First-principles data

Dy3GaO6 [Cmc21]
functional: GW (G0W0@r2SCAN)
remark: 4f levels left out
computed E_gap: 5.94 eV

BHfIn [P-3m1]
functional: DFT (r2SCAN)
computed E_gap: 0.00 eV

AlHg2LiMg2S6 [P1]
functional: hybrid DFT (HSE06)
computed E_gap: 2.69 eV

NaBaMg2Cl7 [Imma]
functional: hybrid DFT (HSE06)
computed E_gap: 6.23 eV

BGaGe11Mn11O36 [P1]
functional: r2SCANh
computed E_gap: 1.83 eV

BF16Mg6Rb [P-1]
functional: hybrid DFT (HSE06)
computed E_gap: 8.74 eV

molybdenum(VI) oxide (MoO3) [Ama2]
functional: G0W0 with spin-orbit coupling
computed E_gap: 4.12 eV
experiment: MoO3 (Pnma): band gap 2.8 eV (powder, diffuse reflectance)

NaCu3Sn2O6 [C2/m]
functional: DFT (r2SCAN)
computed E_gap: 0.78 eV
experiment: NaCu3Sn2O6 (C2/c): band gap 2.2 eV (powder, diffuse reflectance at room temperature)

thallium magnesium fluoride (TlMgF3) [P63/mmc]
functional: hybrid DFT (HSE06)
computed E_gap: 5.82 eV

SrO [P63/mmc]
functional: hybrid DFT (HSE06)
computed E_gap: 4.00 eV
experiment: SrO (Fm-3m): band gap 5.8 eV

BaSrLaIn5As6 [P3m1]
functional: r2SCAN+rVV10
computed E_gap: 0.27 eV

HfMg2N4Ti [I-4m2]
functional: DFT (r2SCAN)
computed E_gap: 0.47 eV

Hf2ZrGeO8 [I-42m]
functional: hybrid DFT (HSE06)
computed E_gap: 6.01 eV

KLi2P [Pmmn]
functional: DD-r2SCANH
computed E_gap: 2.33 eV

S8ThW6 [R-3]
functional: hybrid DFT (HSE06)
computed E_gap: 1.34 eV

Ag7InN16P8 [P-4]
functional: r2SCANh
computed E_gap: 1.75 eV

Al4In2O9 [P-3c1]
functional: hybrid DFT (HSE06)
computed E_gap: 5.13 eV

GeSi4Th2Y [Fdd2]
functional: hybrid DFT (HSE06)
computed E_gap: 0.00 eV

Cd2SeTe [Pmc21]
functional: hybrid DFT (HSE06)
computed E_gap: 1.39 eV

Ac2ZnO4 [P42/ncm]
functional: hybrid DFT (HSE06)
computed E_gap: 3.10 eV

Ni3O10Sr4 [P21/c]
functional: hybrid DFT (HSE06)
computed E_gap: 2.23 eV

AsIn2P [I-42d]
functional: hybrid DFT (HSE06)
computed E_gap: 0.84 eV

Mo3O2S4 [Cm]
functional: hybrid DFT (HSE06)
computed E_gap: 1.56 eV

Ag31IO32S8Te8 [P1]
functional: r2SCANh
computed E_gap: 1.81 eV

CsGa5Se12Zn4 [P1]
functional: r2SCAN+rVV10
computed E_gap: 1.99 eV

Na3Ga3SiSe8 [P422]
functional: r2SCAN+rVV10
computed E_gap: 2.12 eV

FeNiSb6 [Pn-3]
functional: r2SCANh
computed E_gap: 0.25 eV
experiment: FeNiSb6 (alloy, Im-3): band gap 0.16 eV (approximate)

strontium gallium tantalate (Sr2GaTaO6) [I4/m]
functional: hybrid DFT (HSE06)
computed E_gap: 5.69 eV

Sc5In7Sn8 [I4/m]
functional: DFT (r2SCAN)
computed E_gap: 0.00 eV

LaSe3Y [Pnma]
functional: hybrid DFT (HSE06)
computed E_gap: 2.05 eV

dioxovanadium(V) chloride (VO2Cl) [P4/n]
functional: r2SCAN+rVV10
computed E_gap: 1.69 eV

Sr9O6N2 [P-31m]
functional: hybrid DFT (HSE06)
computed E_gap: 1.05 eV